DFT results

* chromium monoarsenide [Pnma]: PBE calculated band gap 0.0 eV [measured: band gap 0 eV (a metal, no gap)]
* marcasite ferrous disulfide [Pnnm], (010) surface, 13.5 Å slab: HSE06 (remark: doubtful) ionization potential 5.9 eV
* Pt2Ni3Cu, (001) slab, film thickness ca. 12 Å, Miller indices {101} in the underlying tetragonal lattice, Ir substitution at the outermost Ni positions: RPBE (remark: doubtful) work function 5.3 eV
* Hf2TiS6 [C2/m]: r2SCAN (remark: doubtful) electron effective mass 0.71 m_e
* potassium yttrium tetrafluoride [R-3m]: PBE lowest optical phonon at the zone centre (negative if imaginary) 87.11 cm⁻¹
* TaWMo2N4 [P3m1], neutral point defect Va(N) (next to 1 Mo and 3 Ta), supercell of 32 atoms: PBEsol density of states within about 0.4 eV of the Fermi level 0.606 states/eV per atom
* vacancy-ordered double perovskite Rb2WCl6 [Fm-3m], neutral Rb vacancy, 36-atom cell: r2SCAN mean outward shift of the defect site's first shell of neighbours 0.011 Å, largest shift of a host atom 0.044 Å
* ordered In0.75Ga0.25P [Amm2], point defect Se(P) (next to 2 Ga and 2 In), 12.5% Se substitution: PBE calculated gap between filled and empty levels 0.000 eV